First-principles data

InS4Sb [P2/m, No. 10], -1.5% strain along the [010] axis, no transverse cell relaxation
functional: r2SCAN+D3(BJ)
strain-induced change in total energy: 2.144 meV/atom
σ (uniaxial, tension positive): -2.033 GPa

HfPdSi [P-6m2, No. 187]
functional: r2SCAN meta-GGA
density of states within about 0.4 eV of the Fermi energy: 0.364 states/eV per atom
orientationally averaged unscreened plasma frequency: 4.789 eV
ω_p (basal plane): 4.004 eV
c-axis Drude plasma frequency: 6.061 eV
direction-averaged resistivity scaling figure of merit (ρ_0λ): 14.47 10⁻¹⁶ Ω m²
product of resistivity and electron mean free path in the ab plane: 19.13 10⁻¹⁶ Ω m²

Br2Cl4PdSe2 [P-1, No. 2], at 6 gigapascals
functional: rVV10
remark: doubtful: the cells may differ in a second way, such as a distortion that only some of them made, so their differences needn't come from the stated change; without LO-TO splitting
maximum zone-center phonon frequency (no LO-TO splitting): 372 cm⁻¹

Br6CaMn [C2, No. 5]
functional: GW (G0W0 from r2SCAN)
theoretical energy gap: 2.19 eV

KNa2Ag3SbP [R3m]
functional: r2SCAN+D4
remark: doubtful: it includes the strain energy of another functional's geometry
formation energy per atom: -0.34 eV/atom

As2BaHf [R-3m, No. 166]
functional: r2SCAN meta-GGA
cell length a: 4.076 Å
unit-cell parameter c: 22.13 Å
crystal density: 7.285 g/cm^3
⟨d_NN⟩: 2.885 Å

N2SZr2 [I4/mmm, No. 139]
functional: AM05
theoretical energy gap: 1.03 eV
observed: N2SZr2 (P63/mmc): optical gap 2.9 eV (film, nanostructure, 99 nm, ellipsometry)

Sn2SrTe3 [P-3m1, No. 164]
functional: rev-vdW-DF2
lowest zone-center optical phonon frequency (negative if imaginary): 29.56 cm⁻¹

Sc3YZn4 [P4/mmm, No. 123]
functional: DFT (PBEsol)
lowest zone-center optical phonon frequency (negative if imaginary): 45.24 cm⁻¹
phonon-limited basal-plane resistivity at 300 K: 44.52 μΩ cm
phonon resistivity ρ_ph parallel to c at T = 300 K: 51.54 μΩ cm
electron-phonon mass enhancement parameter λ: 0.439
electronic MFP λ_e (T = 300 K): 2.845 nm

silicon carbide (SiC) [Cmmm, No. 65], at 6 gigapascals
functional: DFT-LDA
V/N: 13.5 Å^3/atom
observed: SiC (R3m) at ambient pressure: volume 10.36 Å³/atom (diffraction)

BaRuN [P42/mmc]
functional: DFT (PBEsol)
C33: 119.6 GPa
C44: 29.48 GPa
VRH Poisson's ratio: 0.305
polycrystalline longitudinal sound velocity: 4.910 km/s
transverse acoustic velocity v_T in polycrystalline form: 2.602 km/s
θ_D from the mean sound velocity: 317.7 K

Al3GaC2O2 [Fmm2], -0.8% uniaxial strain along [010]
functional: DFT-LDA
V/N: 11.1 Å^3/atom

As2Bi4Se3 [P-3m1, No. 164], ε_[1-100] = -3%, uniaxial
functional: r2SCAN+D3(BJ)
remark: without LO-TO splitting
maximum zone-center phonon frequency (no LO-TO splitting): 184 cm⁻¹

Na2YBiTeSe3 [Pm]
functional: PET-MAD-S 1.6 (machine-learned potential)
V/N: 27.9 Å^3/atom

magnesium metasilicate post-perovskite [Cmcm, No. 63], under +2.25% shear between [010] and [100]
functional: rigid-ion Morse (force field)
lowest zone-center optical phonon frequency (negative if imaginary): 140.2 cm⁻¹

potassium lanthanum fluoride (KLaF4) [P4/mmm, No. 123]
functional: r2SCAN meta-GGA
remark: without LO-TO splitting
maximum zone-center phonon frequency (no LO-TO splitting): 371 cm⁻¹

BaO6SeSn [P312, No. 149]
functional: r2SCAN meta-GGA
crystal density: 5.332 g/cm^3
⟨d_NN⟩: 1.941 Å
cell length a: 5.187 Å
unit-cell parameter c: 5.760 Å
⟨d⟩ from the Ba site to its 6 NNs: 2.691 Å

YScIn2N4 [I4/mmm], at 16 GPa
functional: DFT (PBEsol)
remark: without LO-TO splitting
maximum zone-center phonon frequency (no LO-TO splitting): 543 cm⁻¹

HgS2Zn [P3m1, No. 156]
functional: LC-ωPBE
theoretical energy gap: 6.14 eV

Sn3Ge3S2Te4 [Cm]
functional: AM05
remark: doubtful: the gap is so narrow that the bands may be inverted
CBM effective mass: 0.24 m_0

CuLa3 [P4/mmm, No. 123]
functional: r2SCAN meta-GGA
density of states within about 0.2 eV of the Fermi energy: 1.362 states/eV per atom
average Fermi velocity: 3.332 10⁵ m/s
orientationally averaged unscreened plasma frequency: 4.516 eV
ω_p (basal plane): 4.732 eV
c-axis Drude plasma frequency: 4.049 eV
direction-averaged resistivity scaling figure of merit (ρ_0λ): 10.62 10⁻¹⁶ Ω m²

rhombohedral arsenic tritelluride, (0001) biaxial strain, ε = +1.6%
functional: r2SCAN+D3(BJ)
cell length a: 4.110 Å
unit-cell parameter c: 29.08 Å
crystal density: 6.238 g/cm^3
⟨d_NN⟩: 2.873 Å
shortest center-to-vertex distance in the Te coordination polyhedron: 2.844 Å
maximum first-shell Te–neighbour separation r_max: 2.988 Å
observed: unstrained As2Te3 (R-3m): a = 4.047, c = 29.492 Å (300 K, powder diffraction); unstrained As2Te3 (monoclinic, C2/m): density 6 g/cm³ (single crystal, 293 K)

copper indium telluride (CuInTe2) [R3m, No. 160]
functional: rev-vdW-DF2
formation energy per atom: -0.27 eV/atom
observed: CuInTe2 (I-42d): formation enthalpy -107.1 kJ/mol

AsSSe2Zn [P-1, No. 2], cell parameters taken from ZnPSe2S
functional: MACE-MPA-0+D3(BJ) (machine-learned potential)
lowest zone-center optical phonon frequency (negative if imaginary): 56.11 cm⁻¹

Ti2TaNi [P4/mmm]
functional: DFT (PBEsol)
remark: doubtful: it relaxed to a cell whose proportions differ from the given one's by over 8%
formation energy per atom: -0.18 eV/atom

In2N6Sc3Y [Amm2, No. 38]
functional: SevenNet-l3i5 (machine-learned potential)
G_H: 98.78 GPa
modulus of elasticity (Hill average): 248.2 GPa
VRH Poisson's ratio: 0.257
polycrystalline longitudinal sound velocity: 7.157 km/s
transverse acoustic velocity v_T in polycrystalline form: 4.096 km/s
θ_D from the mean sound velocity: 581.8 K

BeC4HgN4S4 [I-4, No. 82]
functional: r2SCAN meta-GGA
CBM effective mass: 2.69 m_0

WF3 [C2/m]
functional: rVV10
V/N: 12.2 Å^3/atom

Pb7Sn3 [C2/m, No. 12]
functional: HSEsol
V/N: 28.8 Å^3/atom

zinc oxide (ZnO) [P6_3mc, No. 186]
functional: PET-OMat-S (machine-learned potential)
remark: without LO-TO splitting
maximum zone-center phonon frequency (no LO-TO splitting): 522 cm⁻¹

Mo3Nb2Ta [P4/mmm, No. 123]
functional: DFT (PBEsol)
electrical resistivity at 300 K: 4.5 μΩ cm

AlGaSSe2 [R3m, No. 160]
functional: rVV10
C33: 54.51 GPa
C44: 10.19 GPa
VRH Poisson's ratio: 0.283